Simulation summary

1. delta2-MoN, uniaxial strain ε = +1.2% along [0001]: PBE calculated band gap 0.00 eV [experimental value: unstrained MoN (P63mc): band gap = 0 eV (a metal, no gap)]
2. NaMg14V (No. 187): WC calculated band gap 0.00 eV
3. GePb7C7Sn (No. 156): PBE calculated band gap 0.00 eV
4. ordered Hf0.75Zr0.25O2 (No. 1), +3% [010]/[001] shear strain: HSE06@PBE calculated band gap 5.82 eV
5. ZrMoN2 (No. 187), under biaxial strain of +3% in the (0001) plane: LDA calculated band gap 0.00 eV
6. 1T-HfS2 (P-3m1), -1.5% biaxial strain in the (0001) plane: GW (G₀W₀@PBE) calculated band gap 1.68 eV [experimental value: HfS2 (P-3m1): band gap = 2.06 eV (an indirect gap, at 20 K, by optical transmittance and thermoreflectance, on a single crystal)]
7. t-ZrO2: GW (G₀W₀@PBE) calculated band gap 5.54 eV [experimental value: band gap = 5.8 eV (tetragonal)]
8. PbSnO2, two-dimensional structure, uniaxial strain of -1.5% parallel to the shortest primitive vector: PBEsol calculated band gap 2.57 eV